Q: What does EAM (force field) give for Cu3 Mg1 Ni2 (P6/mmm)?
A: The atomic volume is 14.6 Å3/atom.

Q: What does r²SCAN+D3(BJ)-ATM give for As5 In6 P1 (P3m1)?
A: The atomic volume is 27.7 Å3/atom.

Q: What does LDA give for Be4SeTe3 (P-4m2) (at 2 GPa)?
A: The atomic volume is 19.6 Å3/atom.

Q: What does HSE06 give for K1 P1 S1 Se1 (Cc)?
A: The atomic volume is 30.4 Å3/atom.

Q: What does PBEsol give for Au1 K2 P1 (Cmcm)?
A: The atomic volume is 27.3 Å3/atom.
In experiments on it, the volume is 27.90 Å³/atom (diffraction).

Q: What does vdW-DF-C09 give for OsAsSb (Pmn21)?
A: The atomic volume is 19.5 Å3/atom.

Q: What does OFR2 give for Au2TeS (Cmc21) (remark: doubtful: it relaxed to a cell whose proportions differ from the given one's by over 8%)?
A: The atomic volume is 24.4 Å3/atom.

Q: What does PBEsol give for PdAuAgIn (I-4m2)?
A: The atomic volume is 16.9 Å3/atom.

Task: estimate the HISS result for Rh1 Ta5 (C2/m).
Answer: atomic volume 17.1 Å3/atom

Q: What does PBEsol give for Al1 Ca1 Pd1 Si2 (I-4m2) (+1.2% equibiaxial strain in (100))?
A: The atomic volume is 17.5 Å3/atom.

Q: What does r2SCAN give for Al1 Cu1 Se4 Sn1 (I-4)?
A: The atomic volume is 25.1 Å3/atom.

Q: What does mBEEF give for Pd1 Rh1 Ti4 (P4/mmm)?
A: The atomic volume is 15.5 Å3/atom.

Task: estimate the optB86b-vdW result for B4 Mo3 Ti1 (Pmm2).
Answer: atomic volume 10.3 Å3/atom

Q: What does r2SCAN give for Al1 Au2 Ca1 (P63/mmc)?
A: The atomic volume is 20.8 Å3/atom.

Task: estimate the PET-OMat-S (machine-learned potential) result for Ga2 Ir1 Sc1 (Cmcm) (external pressure of 1.5 GPa).
Answer: atomic volume 16.9 Å3/atom

Q: What does PBEsol give for NbCoSi (F-43m) (+4.5% uniaxial strain along [111])?
A: The atomic volume is 14.7 Å3/atom.

Task: estimate the HSE06 result for WV3C4 (Pmm2).
Answer: atomic volume 9.3 Å3/atom

Task: estimate the MACE-MPA-0 (machine-learned potential) result for As1 In3 N2 (Cmc21).
Answer: atomic volume 19.4 Å3/atom

Task: estimate the PBEsol result for hafnium silicon selenide (HfSiSe) (P4/nmm).
Answer: atomic volume 17.6 Å3/atom
As measured, it has a volume of 18.27 Å³/atom (diffraction).

Q: What does r2SCAN give for LaN (P63/mmc)?
A: The atomic volume is 21.5 Å3/atom.
When LaN (Fm-3m) is measured, the volume is 18.50 Å³/atom (diffraction).

Q: What does SevenNet-l3i5 (machine-learned potential) give for Cd1 Pb2 S3 (Immm)?
A: The atomic volume is 24.9 Å3/atom.

Task: estimate the HISS result for Ag1 Au5 Sn2 (I4/mmm).
Answer: atomic volume 18.9 Å3/atom

Q: What does PBEsol give for magnesium orthosilicate (Mg2SiO4) (Cmc21) (+2.4% equibiaxial strain in (001))?
A: The atomic volume is 9.0 Å3/atom.
In the lab, unstrained Mg2SiO4 (Pnma) shows a volume of 10.37 Å³/atom (295 K, diffraction).

Task: estimate the WC result for B2 Ca1 O3 S3 Zr1 (P1).
Answer: atomic volume 14.9 Å3/atom